Compound; Symmetry; System; Functional; Remark; Result; experiment
PuCs2Cl6; P-3m1; -; PBE0; -; calculated band gap E_g 3.81 eV; -
chalcopyrite MgSiP2; I-42d; shear strain of +2.25% between the [100] and [001] directions; r2SCAN+D4; -; "orientationally averaged electronic relative permittivity ε_r,∞ 7.725; direction-averaged n(0) 2.779"; unstrained MgSiP2 (I-42d): electronic permittivity 7.423 (single crystal, in the basal plane, ellipsometry)
Ga2AsP; Cm; -; SCAN; doubtful: it includes the strain energy of another functional's geometry; energy relative to the composition-weighted average of GaAs and GaP in their P63mc forms 7.338 meV per atom; -
InSc2YN4; P4/mmm; -; SOGGA; -; calculated band gap E_g 0.39 eV; -
Hg3CdMgS5; R3m; -4.5% isotropic strain within the (10-10) plane; r²SCAN; without LO-TO splitting; highest-frequency Γ mode without LO–TO splitting 375 1/cm; -
TaNi3Al2; P4/mmm; -; revTPSS; -; DOS within ~0.2 eV of E_F 0.663 states/eV per atom; -
AlHg2AgTe4; I-42m; -; GGA-PBEsol; -; "Voigt–Reuss–Hill shear modulus 15.61 GPa; E_VRH 42.05 GPa; elastic stiffness c11 59.25 GPa; elastic stiffness c12 39.18 GPa; elastic stiffness c13 39.47 GPa; elastic stiffness c33 56.50 GPa"; -
AlB4N5; I-4; +3% isotropic strain within the (001) plane; r²SCAN; without LO-TO splitting; highest-frequency Γ mode without LO–TO splitting 1006 1/cm; -
ScCsS2O8; P-3m1; -; GGA-PBEsol; -; "lowest zone-center optical phonon frequency (negative if imaginary) -64.90 1/cm; orientationally averaged electronic relative permittivity ε_r,∞ 2.648; direction-averaged n(0) 1.627; signed birefringence (n_ε − n_ω) -0.049"; ScCsS2O8 (trigonal, anhydrous alum type, P321): refractive index 1.56 (single crystal, at 589 nm, along c)
Ga3SbN3As; P3m1; on the lattice of Ga3AlN3As; r²SCAN; -; lowest zone-center optical phonon frequency (negative if imaginary) -27.36 1/cm; -
VAg2PO6; C2/m; -2% isotropic strain within the (010) plane; r²SCAN; -; "a-axis lattice constant 12.09 Å; b-axis length 6.313 Å; unit-cell parameter c 6.206 Å; crystal density 5.522 g/cm^3; nearest-neighbor distance averaged over all atoms 1.708 Å; shortest V nearest-neighbour distance 1.626 Å"; VAg2PO6 (C2/m): a = 12.431, b = 6.298, c = 6.3 Å (single crystal, single-crystal X-ray diffraction, on the paper's own axes)
Zr3Mg; I4/mmm; +1.5% isotropic strain within the (001) plane; GGA-PBEsol; doubtful; mean carrier speed at the Fermi energy 2.458 10⁵ m/s; -